First-principles data

KIn(TeO3)2 (space group Pnma)
functional: optB86b-vdW
E_f: -1.47 eV/atom

cubic perovskite potassium nickel trifluoride
functional: r2SCAN+D3
spin magnetic moment of Ni: 1.68 μB
observed: ordered moment = 2.2 μB (perovskite, for Ni)

ferroelectric LiNbO3 (space group R3c)
functional: HSE06+D3
polycrystalline shear modulus G: 75.4 GPa
tensile modulus (isotropic): 189 GPa
Poisson's ratio of a randomly oriented polycrystal: 0.257
elastic stiffness coefficient c11: 229 GPa
elastic stiffness coefficient c12: 71.1 GPa
elastic stiffness coefficient c13: 77.6 GPa
observed: shear modulus = 66.2 GPa (trigonal, single crystal, 293 K, Hill average of single-crystal constants, adiabatic, resonance), Young's modulus = 170 GPa, Poisson's ratio = 0.25, C11 = 202 GPa (single crystal, 298 K), C12 = 53 GPa (trigonal, single crystal, 298 K), C13 = 75 GPa (single crystal, constant field)

Heusler Co₂TiAl (space group Fm3̄m, #225)
functional: B3LYP
volume per atom: 12.9 Å^3/atom

Ag₂GeS₃ (space group Cmc2₁, #36)
functional: PBE+D3
E_f: -0.22 eV/atom
observed: formation enthalpy = -198 kJ/mol (298 K, EMF)

LaRhO3 (space group Pnma)
functional: revPBE
a: 5.885 angstrom
unit cell dimension b: 7.974 angstrom
cell parameter along the c axis: 5.552 angstrom
observed: a = 3.94 Å (perovskite, only a listed, on the paper's own axes)

Na₂Mg(CO₃)₂ (space group R3̄, #148)
functional: vdW-DF2, Reuss's bound, as under hydrostatic pressure
bulk elastic modulus: 67 GPa
observed: bulk modulus = 71.1 GPa (single crystal, synchrotron single-crystal XRD in a diamond-anvil cell to 13.7 GPa)

BaHgSe₂ (space group Pmc2₁, #26), r2SCAN+rVV10 optimized structure
functional: GLLB-SC
theoretical Eg^dir: 1.70 eV
observed: band gap = 1.56 eV (optical diffuse reflectance spectroscopy)

CdI2-type titanium ditelluride
functional: MS2
E_f: -0.75 eV/atom
observed: formation enthalpy = -50.9 kcal/mol, or -0.736 eV/atom

karrooite (MgTi2O5) (space group Cmcm)
functional: r2SCAN, Reuss's bound at 300 K
bulk elastic modulus: 169 GPa
observed: bulk modulus = 158 GPa (karrooite, pseudobrookite type, disordered cations, isothermal, K' fixed at 4, high-pressure X-ray diffraction)

cubic chromium nitride
functional: AM05
remark: the same as without the splitting, since it is a metal in AM05
maximum phonon frequency at Γ with the non-analytical term correction: 366 cm^-1

c-boron arsenide, at the r²SCAN equilibrium geometry
functional: QSGW with the vertex
theoretical Eg^dir: 4.37 eV
observed: smallest direct gap = 4.12 eV (zinc blende, 300 K, spectroscopic ellipsometry)